DFT results

Cs<sub>4</sub>Co<sub>2</sub>SeS<sub>3</sub>F<sub>2</sub> (space group Cm) | DFT-HSE06 | average nearest-neighbor distance around S (CN = 3) 2.389 angstrom | average nearest-neighbor distance around Se (CN = 3) 2.456 angstrom
BaCa3Pd (space group P63/mmc) | PET-MAD-S 1.6 (machine-learned potential) (remark: without LO-TO splitting) | highest optical phonon frequency at Γ 196 1/cm
ordered Hf<sub>0.25</sub>Zr<sub>0.75</sub>O<sub>2</sub> (space group Cm) | HISS | computed largest spacing between adjacent energy levels near the Fermi level 6.519 eV | computed energy separation between the highest filled and lowest empty states 6.519 eV
Tb<sub>3</sub>Y<sub>2</sub>Ru<sub>2</sub>O<sub>12</sub> (space group C2/m) | HLE17 | degree of spin polarisation around E<sub>F</sub> -75.70 % | maximum local spin moment 5.672 Bohr magnetons
Y<sub>4</sub>PtAl<sub>3</sub> (space group Pmm2) | DFT-PBEsol | average DOS within approximately ±0.4 eV of the Fermi level 0.856 states/eV per atom
LaNiGe<sub>2</sub> (space group Cmcm) | PET-OMat-S (machine-learned potential) | heat of formation -0.8 eV/atom
KSrBrI<sub>2</sub> (space group Cmcm), neutral I vacancy defect, 30-atom cell | vdW-DF2 | computed largest spacing between adjacent energy levels near the Fermi level 2.720 eV | computed energy separation between the highest filled and lowest empty states 0.034 eV
Sr4ZnIn (space group P4/mmm), (110) surface, 8.4 Å film | DFT-PBEsol | average DOS within approximately ±0.2 eV of the Fermi level 0.875 states/eV per atom
BaCu<sub>2</sub>Al(010) (space group Pmmn), 10.4 Å film | TM (remark: doubtful) | average DOS within approximately ±0.2 eV of the Fermi level 0.660 states/eV per atom
Nb<sub>5</sub>Pd<sub>4</sub>Au(101) (space group P4/mmm), 11.1 Å film | DFT-HSE06 | average DOS within approximately ±0.2 eV of the Fermi level 0.652 states/eV per atom
MgLa<sub>2</sub>SiO<sub>6</sub>(100) (space group I4/m), 10.7 Å film | DFT-r2SCAN | conduction band minimum below the vacuum level 2.1 eV
CoPtNi<sub>6</sub> (space group P-6m2) | PBEsol+DMFT | largest long-lived d-shell local moment in the paramagnetic state 1.557 Bohr magnetons | instantaneous d-shell moment (maximum over sites) 1.867 Bohr magnetons
Ca3MgO4 (space group Pmmm), neutral Mg interstitial, 32-atom cell | DFT-r2SCAN | largest displacement magnitude among host-lattice atoms 1.054 angstrom
SrGa<sub>2</sub>Al(001) (space group Pnma), 17.2 Å film | DFT-PBEsol | specific surface energy 0.9 J/m²
RbIO2F2 (space group Pca21) | SevenNet-0 (machine-learned potential) | heat of formation -1.5 eV/atom [measured: formation enthalpy = -875.3 kJ/mol (298 K, solution calorimetry)]
BeAs<sub>2</sub> (space group C2/c) | evGW0@r²SCAN | computed largest spacing between adjacent energy levels near the Fermi level 1.067 eV | computed energy separation between the highest filled and lowest empty states 1.067 eV
Co4NiSi5 (space group P4/m), neutral Ni-on-Co antisite, 30-atom cell | DFT-HSE06 | average DOS within approximately ±0.4 eV of the Fermi level 0.212 states/eV per atom | degree of spin polarisation around E<sub>F</sub> -25.10 % | cell spin magnetic moment 7.959 Bohr magnetons | maximum local spin moment 1.114 Bohr magnetons
CePtIn (space group P-62m), (10-10) surface, 6.5 Å film | DFT-PBEsol | workfunction 2.9 eV
TlCuZrSe<sub>3</sub>(110) (space group Cmcm), 11.0 Å film | DFT-r2SCAN | conduction band minimum below the vacuum level 4.2 eV
BaIr<sub>2</sub>B<sub>2</sub> (space group I4/mmm) | DFT-r2SCAN | volume per atom 18 A^3/atom
VRu<sub>2</sub>Si (space group P4/mmm), Ti-on-vanadium substitution, 1 in 8 | DFT-HSE06 | maximum local spin moment 1.368 Bohr magnetons
Sr2YSbO6 (space group R-3) | DFT-PBEsol | heat of formation -2.8 eV/atom
Pb5CdSe3Te3 (space group Pmm2), neutral Te-on-Pb antisite (site 1 of 5), 24-atom cell | mTASK (remark: doubtful) | cell spin magnetic moment 0.002 Bohr magnetons
TaTiCo<sub>6</sub> (space group Cmmm) | EAM (force field) | volume per atom 13 A^3/atom
HfCoNiSi<sub>3</sub> (space group R3m), Al-on-Ni substitution, 1 in 4 | DFT-PBEsol | substitution energy E<sub>sub</sub> 0.9 eV
Ru<sub>3</sub>Pt<sub>5</sub>(110) (space group P4/mmm), 7.7 Å film | DFT-PBEsol | computed electronic band gap 0.0 eV
Pd<sub>7</sub>In (space group Fm-3m), Ga-on-In substitution, 1 in 4 | r²SCAN+SOC | substitution energy E<sub>sub</sub> 0.0 eV
AuAlS2 (space group P42/m), neutral Au vacancy, 32-atom cell, from the pure elements | PET-OMat-S+D3(BJ) (machine-learned potential) | E<sub>f</sub> 0.7 eV
USbTe(100) (space group P4/nmm), 10.6 Å film | DFT-PBEsol | net spin moment 0.9 μ_B/atom
Yb3AuIn3Ge2 (space group P-62m), (10-10) surface, 18.9 Å film | DFT-HSE06 | computed electronic band gap 0.0 eV [measured: bulk Yb3AuIn3Ge2 (P-62m): band gap = 0 eV (metallic, no gap)]
Sc<sub>9</sub>Ga<sub>3</sub>O<sub>2</sub> (space group P-3m1), neutral Sc vacancy defect (14-fold site), 28-atom cell, from the pure elements | MACE-MPA-0 (machine-learned potential) | E<sub>f</sub> 0.8 eV
Pb<sub>3</sub>SnSe<sub>4</sub>(100) (space group I4/mmm), 15.2 Å film | BEEF-vdW | conduction band minimum below the vacuum level 3.9 eV